First-principles data

We ran r²SCAN on cubic HfO₇V₂ (Pa3̄) and found that its mean atomic volume is 17 Å^3/atom. In experiments on it, the volume is 16.77 Å³/atom (diffraction).

We ran vdW-DF3-opt2 on AuCd₂K (R3m) and found that its mean atomic volume is 30 Å^3/atom.

When CaNb₂O₆ (Cmcm) is calculated with HSE, the mean atomic volume is 13 Å^3/atom. Experiment gives CaNb2O6 (Pbcn) a volume of 12.41 Å³/atom (diffraction).

We ran r²SCAN on Hf2CuGe2 (C2/m) and found that its mean atomic volume is 17 Å^3/atom.